Al5N2P3 (R3m, No. 160); HSE06 hybrid DFT; calculated band gap: 0.59 eV
tetragonal perovskite KNbO3, uniaxial strain ∥ [001]: -2%; HLE16; calculated band gap: 1.60 eV
BaSe3 (P-421m); HISS; calculated band gap: 2.33 eV; vs experimental value: band gap = 1.6 eV (powder, optical absorption edge)
In3GaAsN2Sb (Cm, No. 8); r2SCAN meta-GGA; calculated band gap: 0.00 eV
CoCuPd8 (Cmmm, No. 65), at 9 GPa; GAM; calculated band gap: 0.00 eV
CoIrF6 (R-3, No. 148), at 3 GPa; HSE06 hybrid DFT (remark: doubtful); calculated band gap: 1.68 eV
Li3Ga (Fm-3m, No. 225), lattice fixed to that of Li3Au; WC; calculated band gap: 0.00 eV
SrFeCoP2 (I-4m2, No. 119); HSE12s; calculated band gap: 0.00 eV
V6Mo3Ti2Cr (Immm, No. 71); HSE03; calculated band gap: 0.00 eV
Pd2PtAg (P4/mmm, No. 123); DFT (PBEsol); calculated band gap: 0.00 eV
Cd2Mg3ZnS2Se4 (P1, No. 1); PBEsol+U; calculated band gap: 1.74 eV
Mg6TiO8 (Fm-3m, No. 225), uniaxial strain ∥ [001]: -1.5%; HSE06 hybrid DFT; calculated band gap: 5.54 eV
NaLiTe (F-43m, No. 216); AK13; calculated band gap: 5.09 eV
V3Cr7W2 (Immm, No. 71); r2SCAN meta-GGA; calculated band gap: 0.00 eV
Mg4HgSTe4 (R3m, No. 160), lattice fixed to that of Cd4HgSTe4; r2SCAN meta-GGA; calculated band gap: 1.02 eV
Ga2Se3 (Imm2, No. 44), lattice fixed to that of Ga2S3; HSE06 hybrid DFT; calculated band gap: 1.86 eV; vs experimental value: unstrained Ga2Se3 (phase not stated): band gap = 1.9 eV